Calculated properties

Ba₆Hf₅TiO₁₈ (Amm2) was studied in r²SCAN, where its calculated band gap equals 3.40 eV.
Within r²SCAN, the (210) surface of Ac4AsP3 (Pm-3m) is found to have a surface energy of 0.94 J/m2.
Rb₂Ni₂C₆O₁₅ (R3̄c) was studied in r²SCAN+U, where its calculated least direct gap equals 4.15 eV and its calculated band gap with spin-orbit coupling equals 4.14 eV.
The (103) surface plane of SmTc₂Ge₂ (I4/mmm) was studied in r²SCAN, where its work function equals 4.19 eV.
Within r²SCAN+rVV10, UB₆O₁₂ (R3̄) is found to have a shear modulus of 24 GPa and a Young's modulus of 63 GPa.
AgSb₂O₆ (C2/m) was studied in r²SCAN, where its magnetic moment equals 0.00 μB/atom.
Within r²SCAN, Sc₂₉S₃₅ (R3̄) is found to have a magnetic moment of 0.00 μB/atom.
Within r²SCAN, the (011̄5) surface plane of ZrRe₂ (R3̄m) is found to have a work function of 3.77 eV.
Within r²SCAN, Ba₇Sn₉O₂₄ (R3m) is found to have a formation energy of -2.33 eV/atom.
The (101̄1) surface plane of Gd₅Rh₁₁ (P3m1) was studied in r²SCAN, where its surface energy equals 1.73 J/m2.
Within r²SCAN, the (100) surface plane of Li₄(BH₄)(NH₂)₃ (I2₁3) is found to have a surface energy of 0.29 J/m2.
Pr₃CBr₅ (C2/m) was studied in HSE (remark: 4f levels left out), where its calculated band gap equals 2.80 eV.
Within a hydrogen-like model (on r²SCAN+rVV10's band mass), La on Sr's site in Sr2CaO3 (P-3m1) (remark: a hydrogen-like estimate) is found to have a La's donor level below the conduction-band bottom, by HSE06 of 0.03 eV and a defect's deepest level by HSE06, from the nearer band edge of 0.03 eV.
H at an interstitial site in BC₂N (R3m) was studied in the study of a defect (r²SCAN+rVV10, against HSE06's band edges), where its defect's formation energy in mid-gap, under the growth that favours it equals 5.09 eV.
BeGaVO₄ (Pnma) was studied in r²SCAN, where its density equals 4.97 g/cm³, its energy above competing phases equals 24 meV/atom and its cohesive energy equals 5.76 eV/atom.
Within r²SCAN, the (112) surface of V5Si3 (I4/mcm) is found to have a surface energy of 2.59 J/m2.
Na₂Si₂O₅ (I4̄c2) was studied in r²SCAN, where its density equals 2.12 g/cm³, its energy above competing phases equals 94 meV/atom and its cohesive energy equals 5.49 eV/atom. Measurements on Na2Si2O5 (amorphous) find a density of 2.486 g/cm³.
HfZr2O6 (Pbca) was studied in r²SCAN, where its bulk modulus equals 214 GPa.
Within HSE, BeIn₂O₄ (Pnma) is found to have a calculated least direct gap of 3.57 eV.
A neutral Cu monovacancy in La₃CuO₂S₃ (Pnma) was studied in r²SCAN, where its change of the net moment by a vacancy equals 0.00 μB.
La₄GeSe₃ (I4/mmm) was studied in r²SCAN, where its surface energy of the lowest termination of the easiest face equals 0.55 J/m² and its work function of the lowest termination of the easiest face equals 2.34 eV.
Within GGA-PBEsol, the (041) surface plane of HfCd (Cmcm) is found to have a surface energy of 1.24 J/m2.
Within r²SCAN, ZnRhO₃ (R3̄) is found to have a volume of 10.5 Å³/atom.
Within HSE, HfSn₂O₆ (P4₂/mnm) is found to have a calculated least direct gap of 4.15 eV and a calculated band gap with spin-orbit coupling of 4.16 eV.
Li₂C₅O₅·2H₂O (C2/c) was studied in r²SCAN+rVV10, where its volume equals 9.6 Å³/atom. Experiment gives Li2C5O5·2H2O (C2/c) a volume of 10.04 Å³/atom (293 K, diffraction).
Within r²SCAN0, Er₆MnAl₅O₁₈ (P2₁) is found to have a density of 8.19 g/cm³ and an energy above competing phases of 17 meV/atom.
Within HSE06, as a correction to r²SCAN+rVV10, the (0001) surface plane of K₅SbTe (P6₃/mmc) is found to have an ionisation energy by HSE06 of 2.51 eV and an electron affinity by HSE06 at the most stable face of 1.24 eV.
Al₂Cr₂Se₅ (P6₃/mmc) was studied in r²SCAN+rVV10 (remark: the magnetic order is undecided), where its largest atomic moment equals 3.59 μB, its magnetisation equals 0.46 T, its size of the spin polarisation at Fermi level equals 100 % and its lead of parallel spins over the best other order equals 0.0 meV per magnetic atom.
Within r²SCAN, Be₃GaAlSi₆O₁₈ (P3̄1c) is found to have a bulk modulus of 183 GPa.
Within r²SCAN, the (201) surface of SrHgCd2GeS6 (Cc) is found to have a surface energy of 0.39 J/m2.
Within r²SCAN, the (103) surface plane of CaNiN (P4₂/mmc) (no spin) is found to have a surface energy of 1.54 J/m2.
Within r²SCAN+rVV10, CsAg₂VSeS₃ (Ama2) is found to have a volume of 27.1 Å³/atom.